Compound & Space group & System & Functional & Result & experiment \\
\hline
chalcopyrite BCuSe$_2$ & No. 122 & - & HSE12 & theoretical minimum direct band gap 2.724 eV & - \\
LiO & No. 12 & - & r2SCAN & theoretical minimum direct band gap 3.446 eV & LiO (P63/mmc): optical gap = 3.0 eV (powder, 295 K, UV/Vis diffuse reflectance) \\
LiIn2AsS2 & I-4m2 & - & r2SCAN & theoretical minimum direct band gap 1.143 eV & - \\
Ba$_4$BrFN$_2$ & No. 166 & - & HSE06 & theoretical minimum direct band gap 1.954 eV; hole conductivity effective mass (directional harmonic mean) 2.361 mₑ; shear modulus (VRH average) 20.94 GPa; Young's modulus (Voigt–Reuss–Hill average) 54.36 GPa; elastic stiffness c11 75.64 GPa; elastic stiffness c12 32.78 GPa & - \\
BePRb & No. 187 & fixed RbBeAs cell & SCAN & theoretical minimum direct band gap 1.466 eV & - \\
Ca$_5$Se$_4$Te & No. 87 & - & LDA (VWN) & theoretical minimum direct band gap 2.273 eV & - \\
O$_2$Si & No. 20 & - & r2SCAN & theoretical minimum direct band gap 6.320 eV & O2Si (P42/mnm): optical gap = 8.75 eV (single crystal, 290 K, optical absorption threshold) \\
β-GaS & No. 194 & -0.75% strain applied along the [0001] axis & r2SCAN+D3(BJ) & theoretical minimum direct band gap 2.170 eV & unstrained GaS (hexagonal layered, P63/mmc): smallest direct gap = 3.1 eV \\